Benchmark for LiBaSb (P63/mmc)

Lattice constant c. Calculations give 9.187 Å with DFT-r2SCAN and 8.944 Å with DFT-PBEsol. In the lab it is 9.014 Å (293 K, diffraction).

Lattice constant a. Calculations give 4.877 Å with DFT-PBEsol and 4.922 Å with DFT-r2SCAN. Experiment gives 4.898 Å (293 K, diffraction).

Volume. Calculations give 29.77 Å³/atom with DFT (LDA), 30.75 Å³/atom with PET-OMAD-S (machine-learned potential), 30.73 Å³/atom with DFT-PBEsol, 32.13 Å³/atom with r²SCANh, 31.74 Å³/atom with MN15, 32.14 Å³/atom with DFT-r2SCAN, 31.51 Å³/atom with MS2, 31.13 Å³/atom with the RPA on the volume (on r²SCAN's orbitals), 32.38 Å³/atom with PET-OMat-S (machine-learned potential), 31.99 Å³/atom with PET-MAD-S 1.6 (machine-learned potential), 31.18 Å³/atom with AM05, 31.63 Å³/atom with r²SCAN+rVV10, 31.82 Å³/atom with DFT-HSE06 and 32.11 Å³/atom with DFT-PBE. In the lab it is 31.22 Å³/atom (293 K, diffraction).